Crystal, Space group, Case, experiment, Theory, Volume per atom [Å³ per atom]
Li-Ir-Ga compound LiIrGa2, No. 225, 3 GPa, LiIrGa2 (Fm-3m) at ambient pressure: volume = 13.53 Å³/atom (diffraction), DFT-LDA, 13.0
cubic antiperovskite K3BrO, -, -, -, PBE+D3(BJ), 27.9
rock-salt TaC, No. 225, -, volume = 11.04 Å³/atom (diffraction), DFT (PBEsol), 10.9
D022 NbAl3, -, -, -, rev-vdW-DF2, 16.0
tetragonal HfH2, -, -, volume = 8.79 Å³/atom (diffraction), DFT (PBEsol), 8.5
Lu, No. 194, -, volume = 29.50 Å³/atom (diffraction), r2SCAN meta-GGA, 29.0
wurtzite AlN, No. 186, "(0001) biaxial strain, ε = +2.4%", unstrained AlN (P63mc): volume = 10.43 Å³/atom (diffraction), r²SCAN+D4, 10.6
vacancy-ordered double perovskite Cs2PtCl6, Fm-3m, -, volume = 29.41 Å³/atom (diffraction), DFT (PBEsol), 29.3
low quartz (SiO2), -, -, volume = 12.56 Å³/atom (diffraction), DFT (PBE), 13.0
3C-SiC, -, 9 GPa, SiC (F-43m) at ambient pressure: volume = 10.35 Å³/atom (diffraction), DFT (PBEsol), 10.0
cadmium mercury selenide Cd3HgSe4, No. 215, -, -, DFT (PBE), 30.4
KBrO3, No. 160, -, volume = 16.95 Å³/atom (diffraction), DFT (PBE), 18.7
cubic KZnF3, -, -, volume = 13.29 Å³/atom (diffraction), PBE+D3(BJ), 13.8
TiP-type ZrAs, -, "(0001) biaxial strain, ε = +2%", unstrained ZrAs (P63/mmc): volume = 20.16 Å³/atom (diffraction), PET-MAD-S 1.6 (machine-learned potential), 20.9
magnesium cadmium selenide MgCdSe2, No. 166, -, -, PW91, 22.4
Hf-Pd-Pb compound HfPdPb, No. 216, -, -, DFT (PBEsol), 21.5